Computed values

Ag$_{3}$Au$_{3}$Sn$_{2}$ in #187 by MACE-MPA-0 (machine-learned potential) => elastic constant C$_{44}$ 14.67 GPa
Cu4SSeTe2 in P3m1 by MACE-MPA-0 (machine-learned potential) => elastic constant C$_{44}$ 12.64 GPa, Poisson's ratio ν$_{H}$ in the Hill approximation 0.400, longitudinal wave velocity of the polycrystalline aggregate 3.528 km s⁻¹, shear sound speed (polycrystalline) 1.439 km s⁻¹, elastic-constant Debye temperature T$_{D}$ 171.9 K
InAlO3 in R3c by SevenNet-0 (machine-learned potential) => elastic constant C$_{44}$ 71.95 GPa
HfN$_{2}$Nb in #187 by MACE-MPA-0 (machine-learned potential) => elastic constant C$_{44}$ 97.99 GPa, Poisson's ratio ν$_{H}$ in the Hill approximation 0.287, longitudinal wave velocity of the polycrystalline aggregate 6.759 km s⁻¹, shear sound speed (polycrystalline) 3.694 km s⁻¹, elastic-constant Debye temperature T$_{D}$ 545.6 K
FeO$_{6}$Pb$_{2}$Ta in #123 by PET-OMat-S (machine-learned potential) => elastic constant C$_{44}$ 64.90 GPa, Poisson's ratio ν$_{H}$ in the Hill approximation 0.289, longitudinal wave velocity of the polycrystalline aggregate 5.305 km s⁻¹, shear sound speed (polycrystalline) 2.892 km s⁻¹, elastic-constant Debye temperature T$_{D}$ 406.3 K
Zn5STe4 in I4/mmm by PET-OMat-S (machine-learned potential) => elastic constant C$_{44}$ 3.81 GPa
alpha-N$_{4}$Si$_{3}$ by MACE-MPA-0 (machine-learned potential) => elastic constant C$_{44}$ 124.3 GPa
ordered Ga$_{0.5}$Al$_{0.5}$Ru in #225 by DFT-r2SCAN => elastic constant C$_{44}$ 134.2 GPa, Poisson's ratio ν$_{H}$ in the Hill approximation 0.285, longitudinal wave velocity of the polycrystalline aggregate 6.359 km s⁻¹, shear sound speed (polycrystalline) 3.486 km s⁻¹, elastic-constant Debye temperature T$_{D}$ 487.7 K
BaO$_{2}$Zr in #160 by SevenNet-0 (machine-learned potential) => elastic constant C$_{44}$ 25.68 GPa, Poisson's ratio ν$_{H}$ in the Hill approximation 0.383, longitudinal wave velocity of the polycrystalline aggregate 4.716 km s⁻¹, shear sound speed (polycrystalline) 2.054 km s⁻¹, elastic-constant Debye temperature T$_{D}$ 250.2 K
C$_{3}$MoTaV in #156 by SevenNet-l3i5 (machine-learned potential) => elastic constant C$_{44}$ 141.0 GPa
Hf2SnSiO8 in I-4m2 by SevenNet-0 (machine-learned potential) => elastic constant C$_{44}$ 38.69 GPa, Poisson's ratio ν$_{H}$ in the Hill approximation 0.357, longitudinal wave velocity of the polycrystalline aggregate 6.214 km s⁻¹, shear sound speed (polycrystalline) 2.927 km s⁻¹, elastic-constant Debye temperature T$_{D}$ 426.4 K
Ag$_{3}$Cu$_{3}$Sn$_{2}$ in #187 by MACE-MPA-0 (machine-learned potential) => elastic constant C$_{44}$ 27.05 GPa, Poisson's ratio ν$_{H}$ in the Hill approximation 0.368, longitudinal wave velocity of the polycrystalline aggregate 3.431 km s⁻¹, shear sound speed (polycrystalline) 1.566 km s⁻¹, elastic-constant Debye temperature T$_{D}$ 204.1 K
As$_{6}$GaIn$_{5}$ in #157 by DFT-PBEsol => elastic constant C$_{44}$ 22.62 GPa, Poisson's ratio ν$_{H}$ in the Hill approximation 0.294, hardness (Vickers, empirical estimate) 4.125 GPa, longitudinal wave velocity of the polycrystalline aggregate 4.104 km s⁻¹, shear sound speed (polycrystalline) 2.216 km s⁻¹, elastic-constant Debye temperature T$_{D}$ 244.9 K
AgSe$_{3}$ in #123 by PET-OMAD-S (machine-learned potential) => elastic constant C$_{44}$ 1.22 GPa, Poisson's ratio ν$_{H}$ in the Hill approximation 0.391
Mg2HgS2Se in P3m1 by MACE-MPA-0 (machine-learned potential) => elastic constant C$_{44}$ 11.59 GPa, Poisson's ratio ν$_{H}$ in the Hill approximation 0.367, longitudinal wave velocity of the polycrystalline aggregate 4.037 km s⁻¹, shear sound speed (polycrystalline) 1.852 km s⁻¹, elastic-constant Debye temperature T$_{D}$ 210.3 K
NSeZr$_{2}$ in #123 by SevenNet-0 (machine-learned potential) => elastic constant C$_{44}$ 28.84 GPa, Poisson's ratio ν$_{H}$ in the Hill approximation 0.380, longitudinal wave velocity of the polycrystalline aggregate 6.035 km s⁻¹, shear sound speed (polycrystalline) 2.651 km s⁻¹, elastic-constant Debye temperature T$_{D}$ 351.3 K
Al$_{2}$Ga$_{2}$InSb$_{5}$ in #160 by PET-OMat-S (machine-learned potential) => elastic constant C$_{44}$ 22.28 GPa, Poisson's ratio ν$_{H}$ in the Hill approximation 0.259, hardness (Vickers, empirical estimate) 3.709 GPa, longitudinal wave velocity of the polycrystalline aggregate 3.944 km s⁻¹, shear sound speed (polycrystalline) 2.249 km s⁻¹, elastic-constant Debye temperature T$_{D}$ 236.0 K
Al$_{2}$CFe$_{6}$ in #123 by MACE-MPA-0 (machine-learned potential) => elastic constant C$_{44}$ 138.1 GPa, Poisson's ratio ν$_{H}$ in the Hill approximation 0.299, longitudinal wave velocity of the polycrystalline aggregate 6.938 km s⁻¹, shear sound speed (polycrystalline) 3.713 km s⁻¹, elastic-constant Debye temperature T$_{D}$ 555.4 K
AlC$_{3}$Ti$_{2}$W$_{2}$ in #156 by PET-OMat-S (machine-learned potential) => elastic constant C$_{44}$ 143.2 GPa, Poisson's ratio ν$_{H}$ in the Hill approximation 0.232, longitudinal wave velocity of the polycrystalline aggregate 6.571 km s⁻¹, shear sound speed (polycrystalline) 3.882 km s⁻¹, elastic-constant Debye temperature T$_{D}$ 558.4 K
AlGa$_{3}$P$_{3}$Sb in #156 by DFT (LDA) (remark: doubtful) => elastic constant C$_{44}$ 32.97 GPa, Poisson's ratio ν$_{H}$ in the Hill approximation 0.395, hardness (Vickers, empirical estimate) 2.527 GPa, longitudinal wave velocity of the polycrystalline aggregate 4.756 km s⁻¹, shear sound speed (polycrystalline) 1.982 km s⁻¹, elastic-constant Debye temperature T$_{D}$ 238.3 K
CMoNZr in #156 by PET-MAD-S 1.6 (machine-learned potential) => elastic constant C$_{44}$ 173.9 GPa, Poisson's ratio ν$_{H}$ in the Hill approximation 0.222, longitudinal wave velocity of the polycrystalline aggregate 7.855 km s⁻¹, shear sound speed (polycrystalline) 4.697 km s⁻¹, elastic-constant Debye temperature T$_{D}$ 681.0 K
AsNb in #109, cell parameters taken from NbP by PET-OMat-S (machine-learned potential) => elastic constant C$_{44}$ 101.0 GPa, Poisson's ratio ν$_{H}$ in the Hill approximation 0.320, longitudinal wave velocity of the polycrystalline aggregate 6.719 km s⁻¹, shear sound speed (polycrystalline) 3.460 km s⁻¹, elastic-constant Debye temperature T$_{D}$ 456.3 K; vs expt.: unstrained AsNb (Weyl semimetal phase, I41md): Debye temperature 450 K (single crystal, calorimetric, thermal relaxation calorimetry)
AlCHfNb in #164 by PET-MAD-S 1.6 (machine-learned potential) => elastic constant C$_{44}$ 130.6 GPa, Poisson's ratio ν$_{H}$ in the Hill approximation 0.195, longitudinal wave velocity of the polycrystalline aggregate 6.048 km s⁻¹, shear sound speed (polycrystalline) 3.721 km s⁻¹, elastic-constant Debye temperature T$_{D}$ 491.2 K
CoCrO$_{6}$Y$_{2}$ in #187 by MACE-MPA-0 (machine-learned potential) => elastic constant C$_{44}$ 76.12 GPa